thallium indium sulfide-III (No. 194)
functional: DFT-HSE06
calculated least direct gap: 1.98 eV
expt.: TlInS2 (layered, C2/c): smallest direct gap = 2.58 eV (10 K, absorption and reflection spectroscopy)